First-principles data

## dibismuth triselenide (Pnma)
HSE results
theoretical band gap: 1.40 eV
observed: Bi2Se3 (trigonal layered, R-3m): band gap = 0.2 eV (optical measurement)

## CuZnAlAs2 (Pmmm)
GGA-PBE results
density of states at the Fermi level: 0.452 states/eV per atom